Compound	Symmetry	Case	Theory	Remark	Highest optical phonon frequency at Γ [cm^-1]	expt.
ZnB2O4	C2/c	-	PET-OMat-S (machine-learned potential)	without LO-TO splitting	1104	-
WP4	C2/m	-	PBEsol	without LO-TO splitting	525	-
AuO	P42/mmc	-	BEEF-vdW	without LO-TO splitting	389	-
fluorite CdF2	Fm-3m	-2.25% uniaxial strain along [111]	PBEsol	without LO-TO splitting	307	unstrained CdF2 (Fm-3m): highest zone-centre phonon = 315 cm⁻¹ (300 K, Raman scattering)